According to HSE06+D3, Cu3SF (Pbcm) has a net magnetic moment of 0.00 μB per atom.

At the r2SCAN level, Mn2 N5 Ti3 (P4/mmm) shows a net magnetic moment of 0.17 μB per atom.

According to r2SCAN, Be1 P2 S6 (I-42d) has a net magnetic moment of 0.00 μB per atom.

According to r2SCAN+rVV10, Co1 Mo1 N3 Sr1 (P-1) has a net magnetic moment of 0.00 μB per atom.

At the r2SCAN level, B1 Hf2 Na1 O6 (P2_1/c) shows a net magnetic moment of 0.00 μB per atom.

At the r2SCAN level, Al3 Pd4 Sc1 (R-3m) shows a net magnetic moment of 0.00 μB per atom.

According to r2SCAN, Ba3 Fe1 N4 Ti1 (Cmce) has a net magnetic moment of 0.00 μB per atom.

At the r2SCAN+rVV10 level, Ga5As4P (P21) shows a net magnetic moment of 0.00 μB per atom.

At the r2SCAN+rVV10 level, Ni1 Ru1 Ta1 Te2 (Pnma) shows a net magnetic moment of 0.00 μB per atom.

At the SCAN level, SbN (Pca21) shows a net magnetic moment of 0.00 μB per atom.

At the r2SCAN level, Mn3 Te4 (C2/m) (remark: the magnetic order is undecided) shows a net magnetic moment of 1.86 μB per atom.

According to r2SCAN, LiTmO2 (I41/amd) (remark: 4f moments left out) has a net magnetic moment of 0.00 μB per atom.

According to r2SCAN, Mo2 N3 Ni1 (P-31m) has a net magnetic moment of 0.09 μB per atom.

At the r2SCAN level, C1 Mn3 Ta3 (P4/mmm) shows a net magnetic moment of 0.46 μB per atom.

According to r2SCAN, D019 TiCo3 (P63/mmc) has a net magnetic moment of 0.80 μB per atom.

At the r2SCAN level, Ga1 Si2 (Imm2) shows a net magnetic moment of 0.00 μB per atom.

According to r2SCAN+rVV10, Cs4SnTe4 (I-42m) has a net magnetic moment of 0.00 μB per atom.

At the r2SCAN level, Ge1 Hf1 O6 Zn2 (R3) shows a net magnetic moment of 0.00 μB per atom.

According to r2SCAN, Fe1 Hf1 Si3 (Pba2) has a net magnetic moment of 0.00 μB per atom.

At the r2SCAN level, In1 K1 Se2 (R-3m) shows a net magnetic moment of 0.00 μB per atom.

According to r2SCAN, Co7 Dy2 Mn3 (P-3m1) (remark: 4f moments left out) has a net magnetic moment of 1.84 μB per atom.

At the r2SCAN+U+rVV10 level, I6 In1 Ni1 Tl1 (P312) shows a net magnetic moment of 0.00 μB per atom.

As measured, Fe3 Ge1 (hexagonal DO19, P63/mmc) has a saturation moment per atom of 1.637 μB (5 K, VSM magnetometry). At the r2SCAN level, Fe3 Ge1 (I4/mmm) shows a net magnetic moment of 1.96 μB per atom.

At the r2SCAN level, Ag1 Ge1 Li1 O2 (P1) shows a net magnetic moment of 0.00 μB per atom.

According to r2SCAN+U+rVV10, Ga3 O6 Ti1 (P-1) has a net magnetic moment of 0.00 μB per atom.

According to r2SCAN, Fe2GeO5 (I41/amd) has a net magnetic moment of 0.00 μB per atom.

According to r2SCAN+rVV10, O7 Zr3 (Immm) has a net magnetic moment of 0.00 μB per atom.

According to r2SCAN+U, LuCo(BO3)2 (R-3) has a net magnetic moment of 0.00 μB per atom.

According to r2SCAN+rVV10, Ag3 Cl6 Ru1 (P6_3/m) has a net magnetic moment of 0.10 μB per atom.

At the r2SCAN level, Ca2 Co1 Fe2 N3 (C2/c) shows a net magnetic moment of 0.00 μB per atom.

At the r2SCAN level, In1 Pt6 Ti1 (Fm-3m) shows a net magnetic moment of 0.00 μB per atom.

According to r2SCAN, Gd2GeO5 (P21/c) (remark: the magnetic order is undecided) has a net magnetic moment of 0.00 μB per atom.